Simulation summary

With r²SCAN, we obtain for Ruddlesden-Popper Sr2TiO4 (I4/mmm) (+4.5% shear strain between [110] and [001]) (remark: doubtful) an electron effective mass of 0.65 m₀.
With LDA, we obtain for C2As2F12N2Te4 (P2_1/c) (at 1 GPa) an electron effective mass of 1.97 m₀.
Calculations on Tl4MnSnF12 (R-3m) (-0.5% biaxial strain in the (0001) plane) with r²SCAN yield an electron effective mass of 4.54 m₀.
Calculations on InAsO4 (P2_1/c) with TASK yield an electron effective mass of 0.27 m₀.
With rev-vdW-DF2, we obtain for Sn5Ge3O8 (P4mm) (+1.5% biaxial strain in the (001) plane) an electron effective mass of 0.28 m₀.
Calculations on C7H5Br2NO2 (P-1) with HSE06+D3(BJ) (remark: doubtful) yield an electron effective mass of 5.01 m₀.
With r2SCAN+D3(BJ), we obtain for SiH3Cl (Cmc2_1) an electron effective mass of 0.73 m₀.
Calculations on C7H8S (P2_1) (+1.2% biaxial strain in the (010) plane) with SCC-DFTB+LJ (tight binding) (remark: doubtful) yield an electron effective mass of 8.39 m₀.
Calculations on Cl (Pbca) (at 4 GPa) with r2SCAN+D3(BJ) yield an electron effective mass of 0.97 m₀.
With r2SCAN+D3(BJ), we obtain for LiLu2NbO6 (P2_1/c) (on the lattice of LiLa2NbO6) (remark: doubtful) an electron effective mass of 1.73 m₀.
With GGA-PBEsol, we obtain for GaAl4N5 (I4/m) (-3% uniaxial strain along [100]) an electron effective mass of 0.40 m₀.
With r²SCAN, we obtain for CuAg3Zn2Si2S8 (P1) (+2% uniaxial strain along [010]) an electron effective mass of 0.23 m₀.
With MS-B86bl, we obtain for C10H9IN2O (P-1) (remark: doubtful) an electron effective mass of 3.28 m₀.
Calculations on AuS2Cl (C222_1) (-0.5% uniaxial strain along [100]) with r2SCAN+D3(BJ) yield an electron effective mass of 0.87 m₀.
Calculations on CaIn2O4 (Fd-3m) with r2SCAN+D3(BJ) yield an electron effective mass of 0.31 m₀.
With GGA-PBEsol, we obtain for K2BaSnI6 (R3) (at 4 GPa) an electron effective mass of 2.05 m₀.
Calculations on Li2MgSiS4 (I-4) (+2% biaxial strain in the (001) plane) with HSE yield an electron effective mass of 0.48 m₀.
With MS0, we obtain for In3GaAl2As6 (C222) an electron effective mass of 0.06 m₀.
With r2SCAN+D4, we obtain for C5H10N2Te2 (C2/c) (at 6 GPa) an electron effective mass of 1.02 m₀.
Experiment gives Bi2O2Se (I4/mmm) an electron mass of 0.14 m_e (body-centred tetragonal, single crystal, in the basal plane, 10 K, ARPES). With LAK, we obtain for Bi2O2Se (I4/mmm) an electron effective mass of 0.20 m₀.
With GGA-PBEsol, we obtain for Be2AlGaSi2As6 (P1) (remark: doubtful) an electron effective mass of 0.34 m₀.
Calculations on RbCrSnSe4 (P1) (P1 order with 67% unlike pairs) with r²SCAN (remark: doubtful) yield an electron effective mass of 0.49 m₀.
Calculations on CdSnSSe (P6_3mc) with r2SCAN+rVV10 (remark: doubtful) yield an electron effective mass of 0.77 m₀.
With rVV10, we obtain for C12H12S4 (P21/c) (at 8 GPa) (remark: doubtful: the cell isn't fully relaxed) an electron effective mass of 3.69 m₀.
With r²SCAN, we obtain for KNaBeGeI6 (R3) an electron effective mass of 1.27 m₀.
Calculations on Sc2CF2 (R-3m) with GLLB-SC yield an electron effective mass of 0.72 m₀.
Calculations on urea phase IV (CH4N2O) (at 0.5 GPa) with rVV10 yield an electron effective mass of 0.93 m₀.
Calculations on CaAlCl5 (C2/c) (on the lattice of CaTiCl5) with GGA-PBEsol yield an electron effective mass of 0.53 m₀.
Calculations on Ti2RuNiBi2 (I-42d) (on the lattice of Ti2RuNiSb2) with r²SCAN yield an electron effective mass of 0.87 m₀.
Experimentally, unstrained ZnSe (cubic, F-43m) has an electron mass of 0.17 m_e. Calculations on hexagonal ZnSe (+3% uniaxial strain along [11-20]) with SOGGA11 yield an electron effective mass of 0.14 m₀.
With HLE17, we obtain for a sheet of InCl3 an electron effective mass of 1.24 m₀.
With PBEsol+D3(BJ)+SOC, we obtain for C3H12TlN (R3m) (at 3 GPa) (remark: doubtful) an electron effective mass of 2.44 m₀.